First-principles data

We ran SevenNet-l3i5 (machine-learned potential) on γ-HZr and found that its volume is 13.2 Å³/atom. In experiments on it, the volume is 13.01 Å³/atom (diffraction).
We ran SevenNet-0 (machine-learned potential) on BiCuTe2 [R-3m, rhombohedral] and found that its volume is 27.1 Å³/atom.
When InAlGa2As2P2 [Pm] is calculated with GGA-PBEsol, the volume is 22.7 Å³/atom.
We ran GGA-PBE on Ca2O6PbSn [P4/mmm, tetragonal] and found that its volume is 14.7 Å³/atom.
We ran PET-OMat-S (machine-learned potential) on Ba2CrCuF8 [Fmmm, orthorhombic] and found that its volume is 17.4 Å³/atom.
We ran PBE+rVV10L on Te-I (at 3 GPa) and found that its volume is 30.9 Å³/atom. Measurements on Te (P3221) at ambient pressure find a volume of 33.77 Å³/atom (diffraction).
When B4N3P [Cm] is calculated with PET-OMat-S (machine-learned potential), the volume is 7.3 Å³/atom.
When HfS6Zr2 [P-3m1, trigonal] is calculated with GGA-PBEsol, the volume is 18.3 Å³/atom.